1. trigonal K3P (space group P-3c1): G0W0@r²SCAN calculated minimum direct band gap (G0W0+SOC) 1.12 eV, calculated G₀W₀+SOC gap difference Eg(direct) − Eg(fundamental) 0.10 eV
2. trigonal LiMgAlH6 (space group P321): DD-RSH-CAM calculated lowest direct band-to-band transition energy minus band gap in DD-RSH-CAM 0.23 eV
3. tetragonal Li2CuGaP2 (space group P-4m2): HSE06 hybrid DFT calculated E_gap 1.4 eV
4. tetragonal Na4Mn3CdAs4 (space group P-42m): r2SCAN meta-GGA atomic volume 21 A^3/atom
5. Na3YBr6 (space group R-3): r²SCAN+rVV10 magnetization M 0.0 μB/atom
6. Ag2TiF8 (space group P1): r²SCAN+U atomic volume 17 A^3/atom
7. tetragonal LaTaO4 (space group I41/a): DFT (PBE) mass density 7.36 g/cm3, decomposition energy (negative if stable) 6 meV per atom, cohesive energy of the solid 7.37 eV atom⁻¹
8. hexagonal MnF3 (space group P6/m): r²SCAN+U calculated direct gap Eg^dir 1.85 eV
9. RbLiZnSe2 (space group I-4m2): HSEsol atomic volume 24 A^3/atom
10. orthorhombic Cs3Ag2O4 (space group Cmcm): r2SCAN meta-GGA enthalpy of formation -0.9 eV atom⁻¹
11. orthorhombic Ca2TiO4 (space group Fddd): r2SCAN meta-GGA mass density 3.18 g/cm3, decomposition energy (negative if stable) 47 meV per atom, cohesive energy of the solid 6.23 eV atom⁻¹
12. tetragonal Pb2CoTiO6 (space group I4mm): r²SCAN+U mass density 7.66 g/cm3, decomposition energy (negative if stable) 131 meV per atom, electronic density of states at the Fermi level N(EF) 0.38 per eV per atom
13. tetragonal MgFeF6 (space group I4/mmm): r²SCAN+U magnetization M 0.5 μB/atom
14. triclinic MnFeO2(OH)2 (space group P1): r²SCAN+U+rVV10 mass density 4.00 g/cm3
15. NiAuF6 (space group R-3): r²SCAN+U mass density 6.12 g/cm3
16. GeBr4 (space group P21/c): r²SCAN+D4 calculated direct gap Eg^dir 3.48 eV
17. Rb2AgPtBr6 (space group I4/mmm): HSEsol calculated E_gap 0.0 eV
18. Ca(BrO3)2 (space group Fdd2): r2SCAN meta-GGA mass density 3.70 g/cm3, decomposition energy (negative if stable) 98 meV per atom, cohesive energy of the solid 3.11 eV atom⁻¹
19. double perovskite Ba2LuRuO6: r2SCAN meta-GGA energy release (−ΔE) on reactive uptake of CO2 1.39 eV per molecule, CO2 mass uptake (step 1) 10.2 %
20. monoclinic LiAuF4 (space group C2/c): r2SCAN meta-GGA atomic volume 13 A^3/atom; vs expt.: volume = 12.22 Å³/atom (diffraction)
21. orthorhombic HClO (space group P212121): r²SCAN+rVV10 magnetization M 0.0 μB/atom
22. Ba2AcTaO6 (space group C2/m): G0W0@r²SCAN calculated smallest vertical QP gap minus fundamental QP gap (G₀W₀ without e–h interaction) 0.26 eV
23. K2CdSnTe4 (space group I-42m): r²SCAN+rVV10 enthalpy of formation -0.8 eV atom⁻¹
24. MgMn2Ni2Ge2 (space group P-4m2): r2SCAN meta-GGA calculated E_gap 0.0 eV